At the rVV10 level, C$_6$H$_{11}$AuCl$_2$S$_3$ (P2$_1$2$_1$2$_1$) (uniaxial [001] strain of -1%) shows an average volume per atom of 12.1 Å³ per atom. Experiment gives unstrained C6H11AuCl2S3 (P212121) a volume of 12.50 Å³/atom (173 K, diffraction).
At the MACE-MPA-0 (machine-learned potential) level, BaCaSnBiO$_6$ (F-43m) (at a pressure of 9 GPa) shows an average volume per atom of 14.5 Å³ per atom.
According to HSE06+D3, krypton (P6$_3$/mmc) (at a pressure of 8 GPa) has an average volume per atom of 29.1 Å³ per atom.
According to r2SCAN, CaPb$_2$Te$_3$ (Immm) (uniaxial [010] strain of +0.5%) has an average volume per atom of 34.5 Å³ per atom.